Calculated properties

When the beryllium telluride BeTe (space group #166) is calculated with rev-vdW-DF2, the average volume per atom is 23.5 Å³/atom.
We ran PET-OMAD-S (machine-learned potential) on Heusler YPd2Sn (P = 7.5 GPa) and found that its average volume per atom is 17.7 Å³/atom. In the lab, YPd2Sn (Fm-3m) at ambient pressure shows a volume of 18.81 Å³/atom (diffraction).
We ran OFR2 on SrO2 (space group Cmcm) (+2% biaxial strain in the (001) plane) and found that its average volume per atom is 17.6 Å³/atom. Experimentally, unstrained SrO2 (I4/mmm) has a volume of 13.76 Å³/atom (diffraction).
We ran r²SCAN on the strontium copper bismuth selenide SrCuBiSe3 (space group #11) and found that its average volume per atom is 26.6 Å³/atom.
When C2BiO3 (space group C2/m) (-1.6% biaxial strain in the (100) plane) is calculated with HSE06+D3, the average volume per atom is 14.0 Å³/atom.
When Cu2InBS4 (space group #82) is calculated with r²SCAN, the average volume per atom is 17.5 Å³/atom.
We ran LDA on Al2NP (space group R3m) (at 7.5 GPa) and found that its average volume per atom is 13.8 Å³/atom.
We ran PBEsol on InGa3N2As2 (space group #156) and found that its average volume per atom is 17.6 Å³/atom.